First-principles data

With vdW-DF2, we obtain for chalcopyrite zinc germanium phosphide (space group I-42d) an a-axis length of 5.643 Å and a c-axis lattice parameter of 11.132 Å. In experiments on ZnGeP2 (I-42d), a = 5.465 Å. With B3LYP, we obtain for hauerite (MnS2) (space group Pa-3) an a-axis length of 6.204 Å. As measured, MnS2 (Pa-3) has a = 6.102 Å (pyrite, 293 K). Calculations on wurtzite zinc sulfide (space group P6₃mc) with BLYP yield an a-axis length of 3.914 Å and a c-axis lattice parameter of 6.422 Å. In experiments on it, a = 3.81, c = 6.26 Å (wurtzite). With MS2, we obtain for bismuth orthosilicate (space group I-43d) an a-axis length of 10.278 Å. In the lab, Bi4Si3O12 (I-43d) shows a = 10.287 Å (diffraction). With optB88-vdW, we obtain for Fe2 Ga1 Mn1 (space group Fm-3m) an a-axis length of 5.676 Å. With MS2, we obtain for O1 S6 Sn2 Sr2 Zn1 (space group P-42₁m) an a-axis length of 9.698 Å and a c-axis lattice parameter of 6.373 Å. Measurements on O1 S6 Sn2 Sr2 Zn1 (P-421m) find a = 9.664, c = 6.33 Å (tetragonal). Calculations on monoclinic TlGaSe2 (space group C2/c) with vdW-DF3-opt2 (remark: it relaxed far from the starting structure) yield an a-axis length of 10.805 Å, a cell parameter along the b axis of 10.816 Å, a c-axis lattice parameter of 15.705 Å and a crystallographic angle β of 102.23 deg. In the lab, it shows a = 10.772, b = 10.771, c = 15.636 Å (monoclinic layered, literature crystal structure, on the paper's own axes). With r²SCANh, we obtain for half-Heusler hafnium nickel tin (space group F-43m) an a-axis length of 6.064 Å. Experimentally, HfNiSn (F-43m) has a = 6.083 Å (AgAsMg type, powder). Calculations on B1 cerium nitride with DFT (PBE) yield an a-axis length of 5.053 Å. Experiment gives it a = 5.01 Å (NaCl type). Calculations on B2 ZrCo (space group Pm-3m) with r²SCAN0 yield an a-axis length of 3.253 Å. Experiment gives it a = 3.181 Å (diffraction). Calculations on Ge1 Na2 S4 Sr1 (space group R3c) with optB88-vdW yield an a-axis length of 23.575 Å and a c-axis lattice parameter of 6.958 Å. Experimentally, it has a = 23.543, c = 6.946 Å (296 K, diffraction). Calculations on chalcopyrite copper aluminum disulfide (space group I-42d) with DFT (r2SCAN) yield an a-axis length of 5.291 Å and a c-axis lattice parameter of 10.473 Å. When it is measured, a = 5.323, c = 10.44 Å (chalcopyrite, 298 K).